cubic Laves phase YAl2: calculated and measured properties

Melting point. Calculations give 1850 K with PET-MAD corrected by r²SCAN, by thermodynamic integration, 1782 K with DFT (PBEsol) and 1842 K with r2SCAN meta-GGA. Experiment gives 1758 K and 1455 °C, or 1728 K (congruent).

Debye temperature. Calculations give 496.3 K with r2SCAN meta-GGA, 454.2 K with PET-OMAD-S (machine-learned potential), 496.4 K with DFT-LDA, 452.6 K with MACE-MPA-0 (machine-learned potential), 484.9 K with DFT (PBEsol), 471.2 K with rev-vdW-DF2, 478 K with PET-OMat-S (machine-learned potential) and 472.1 K with DFT (PBE). Experiment gives 473 K (MgCu2 type, calorimetric, specific heat) and 289 K (MgCu2 type, from Bloch-Grüneisen fit to resistivity, Bloch-Grüneisen resistivity fit).

Lattice constant a. Calculations give 7.83 Å with vdW-DF-cx, 7.874 Å with DFT (PBE), 7.892 Å with LAK, 7.841 Å with MS2, 7.833 Å with vdW-DF3-opt2, 7.852 Å with r2SCAN meta-GGA, 7.922 Å with revPBE, 7.831 Å with r²SCAN+D4, 7.736 Å with DFT-LDA, 7.781 Å with PBE+D3, 7.855 Å with PBE0, 7.844 Å with rev-vdW-DF2, 7.86 Å with HSE06 hybrid DFT and 7.808 Å with DFT (PBEsol). Experiment gives 7.86 Å (MgCu2 type (C15)), 7.853 Å (C15), 7.863 Å (powder XRD) and 7.861 Å (Cu2Mg type).